First-principles data

compound  symmetry  system  functional  remark  result  experiment
chalcopyrite CdSiAs2  I-42d  -  LMBJ  -  me* 0.10 mₑ  -
Zn2SnPbPBi2Sb  P1  1 + 1 superlattice  PET-OMat-S (machine-learned potential)  -  average volume per atom 32 Å³ per atom  -
AgLaO₂  P2/c  -  DFT (PBEsol)  -  ΔHf -2.2 eV atom⁻¹  -
CoIn2  P4/mmm  -  SevenNet-0 (machine-learned potential)  -  average volume per atom 20 Å³ per atom  CoIn2 (Fddd): volume 18.46 Å³/atom (diffraction)
InPd₂Cu₂Li  P4̄m2  (2,2) superlattice  DFT (PBEsol)  -  DOS within ~0.4 eV of EF 0.380 states/eV per atom  -
LaBaNO  R3m  -  BEEF-vdW  -  average volume per atom 20 Å³ per atom  -
InBAl₄P₂Sb₄  Pmm2  (2,2) superlattice  hybrid DFT (HSE06)  doubtful: it includes the strain energy of another functional's geometry  ΔHf -0.1 eV atom⁻¹  -
K₆OS₂  P3̄m1  -  hybrid DFT (HSE06)  -  threshold energy for strong absorption (10 per micrometer) 4.049 eV; spectral reflectance at 589 nm 9.067 %; refractive index at a wavelength of 589 nm 1.862; absorption index k at 589 nm 0.000; refractive index at a wavelength of 193 nm 2.370; absorption index k at 193 nm 1.026  -
rock-salt HfN  -  -  rev-vdW-DF2  -  average volume per atom 11 Å³ per atom  volume 11.53 Å³/atom (diffraction)
ZnFe₄Ti  F4̄3m  -  SevenNet-l3i5 (machine-learned potential)  -  ΔHf -0.2 eV atom⁻¹  -
Al₄Cu  C2/m  -  OFR2  doubtful: it includes the strain energy of another functional's geometry  ΔHf 0.0 eV atom⁻¹  -
GaAlNi₃Ta  Pmmm  (1,1) superlattice  DFT (r2SCAN)  -  average volume per atom 13 Å³ per atom  -
Ir2SnGe  Pmma  1 + 1 superlattice  PET-MAD-S 1.6 (machine-learned potential)  -  average volume per atom 18 Å³ per atom  -
AgBaSb  P6₃/mmc  -  PET-OMat-S (machine-learned potential)  -  incompressibility 37 GPa  -
Ti₃Ta₃Ge₂  R32  (1,1) superlattice  SCAN+rVV10  doubtful: it includes the strain energy of another functional's geometry  ΔHf -0.4 eV atom⁻¹  -
Na₂SiO₃  Cmc2₁  -  hybrid DFT (HSE06)  -  theoretical density 2.618 g cm⁻³; average distance from each atom to its closest neighbor 1.844 Å; cell parameter a 10.54 Å; lattice parameter b 6.094 Å; c-axis length 4.821 Å; mean nearest-neighbour (NN) distance of silicon for a coordination number of 4 1.637 Å  density 2.61 g/cm³ (298 K), a = 10.43, b = 6.02, c = 4.81 Å (diffraction, on the paper's own axes)
GaInY₂C₂O₂  P3m1  (2,2) superlattice  SCAN  doubtful: it includes the strain energy of another functional's geometry  ΔHf -1.4 eV atom⁻¹  -
In₂Ni  I4/mcm  -  hybrid DFT (HSE06)  -  calculated Eg 0.0 eV  -
YLaAs₂Te₂  Pmc2₁  (1,1) superlattice  MS-PBEl  -  ΔHf -1.3 eV atom⁻¹  -
Pt₂FeMo  P4/mmm  -  PET-OMat-S (machine-learned potential)  -  Hill-averaged shear modulus GH 109.2 GPa; VRH-averaged elastic modulus E 279.7 GPa; C11 414.1 GPa; C12 57.64 GPa; C13 159.2 GPa; C33 336.0 GPa  -
Mo₃Nb  P4/mmm  -  MACE-MPA-0 (machine-learned potential)  -  average volume per atom 16 Å³ per atom  -
AlScTe₂  P6̄m2  (2,2) superlattice  DFT (r2SCAN)  -  DOS within ~0.4 eV of EF 0.452 states/eV per atom  -
Co₂NiFeZr₈  P422  (1,1) superlattice  DFT (r2SCAN)  -  theoretical density 7.221 g cm⁻³; average distance from each atom to its closest neighbor 2.693 Å; cell parameter a 6.307 Å; c-axis length 5.562 Å; mean nearest-neighbour (NN) distance of iron for a coordination number of 10 2.702 Å; mean nearest-neighbour (NN) distance of nickel for a coordination number of 10 2.752 Å  -
ordered Ta₂In₀.₅Ga₀.₅  C2/m  -  DFT (r2SCAN)  -  calculated Eg 0.0 eV  -
TiZrCl₄Br₄  P1̄  (2,2) superlattice  rev-vdW-DF2  -  ΔHf -1.7 eV atom⁻¹  -
Cu₃AsSe₄  P4̄3m  -  DFT (PBEsol)  -  DOS within ~0.4 eV of EF 0.463 states/eV per atom  -
SnGaIr₂  P6̄m2  -  PET-OMat-S (machine-learned potential)  -  incompressibility 152 GPa  -
AuMgB₄  P6/mmm  (2,2) superlattice  hybrid DFT (HSE06)  -  DOS within ~0.4 eV of EF 0.204 states/eV per atom  -
W₂B  I4/mcm  -  WC  -  DOS within ~0.4 eV of EF 0.547 states/eV per atom  -
Y2Co3RuSi2Ge2  Pmm2  1 + 1 superlattice  DFT (r2SCAN)  doubtful  magnetic moment per atom 0.1 Bohr magnetons per atom  -
ZnTi₂N  Cmcm  -  SevenNet-0 (machine-learned potential)  -  ΔHf -1.1 eV atom⁻¹  -
MnCuNaTe₂  P3m1  -  hybrid DFT (HSE06)  -  ΔHf -0.7 eV atom⁻¹  -